When Cu (Fm-3m) is measured, the volume is 11.81 Å³/atom (diffraction). Calculations on copper (Fd-3m, No. 227) with GFN1-xTB (tight binding) yield a V/N of 14.8 Å³ per atom.